DFT results

Calculations on In8Se7S [R3m] with MACE-MPA-0+D3(BJ) (machine-learned potential) yield a ΔH_f of -0.5 eV/atom.
With HISS+SOC, we obtain for the (11-20) face of scandium silver telluride (ScAgTe2) [R3m] (4.2 Å thick layer) a conduction band minimum below the vacuum level of 3.6 eV.
With r2SCAN, we obtain for holmium iron carbide (HoFe3C2) [P6/mmm] (remark: doubtful) a volume per atom of 10 Å³/atom.
Measurements on TiO2 (P42/mnm) find a formation enthalpy of -943.9 kJ/mol (298 K, CODATA review of thermochemical data). Calculations on ramsdellite-type TiO2 with HSE06 (remark: doubtful: it includes the strain energy of another functional's geometry) yield a ΔH_f of -3.2 eV/atom.
Calculations on a neutral W-on-Se antisite (next to 2 Mo and 1 V) in WMo2VSe8 [Pmm2] (24-atom cell) with r2SCAN-L yield a density of electronic states g(E) within roughly 0.4 eV on either side of the Fermi level of 0.083 states/eV per atom.
Calculations on the Ag-Au-Al-Sn compound Ag10Au2AlSn3 [P4mm] (intermediate pair configuration) with CHGNet 0.3.0 (machine-learned potential) yield an E_int of the pair (< 0 for attraction) of 0.154 eV.
With r2SCAN, we obtain for the (100) face of Ti-Co-Ni-Zn compound TiCoNiZn [I-4m2] (5.8 Å thick layer) a density of electronic states g(E) within roughly 0.2 eV on either side of the Fermi level of 0.958 states/eV per atom.
Calculations on an InAl4N2P3(11-20) slab [R3m] (3.6 Å thick layer) with r2SCAN yield a specific surface energy of 0.6 J/m².